DFT results

RbAuF4 (P4/mbm)
functional: DD-r²SCANH with spin-orbit coupling
theoretical band gap: 7.96 eV

HgZnGeS4 (Pc)
functional: hybrid DFT (HSE06)
theoretical band gap: 2.74 eV

AgBiSn2Se4 (C2/m)
functional: r²SCAN+rVV10
theoretical band gap: 0.13 eV

tetragonal Na3SbS4
functional: hybrid DFT (HSE06)
theoretical band gap: 3.17 eV

CrSbF8 (C2/c)
functional: r²SCAN+U
theoretical band gap: 3.57 eV

Ta2VO6 (Pnnm)
functional: DFT (r2SCAN)
theoretical band gap: 0.17 eV

defect chalcopyrite CdGa2Se4 (I-4)
functional: hybrid DFT (HSE06)
theoretical band gap: 2.40 eV
measured: band gap 2.43 eV (single crystal, photoelectric measurements)

LaOBr (P4/nmm)
functional: hybrid DFT (HSE06)
theoretical band gap: 5.29 eV
measured: optical gap 5.35 eV (powder, diffuse reflectance edge)

CdPbPo2 (P2_12_12_1)
functional: r²SCAN+rVV10
theoretical band gap: 0.66 eV

GaBr2 (Pnna)
functional: r²SCAN+rVV10
theoretical band gap: 3.12 eV

Hf4Re3Be5 (P6_3/mmc)
functional: DFT (r2SCAN)
theoretical band gap: 0.00 eV

Na2PdCl6 (Fm-3m)
functional: hybrid DFT (HSE06)
theoretical band gap: 2.03 eV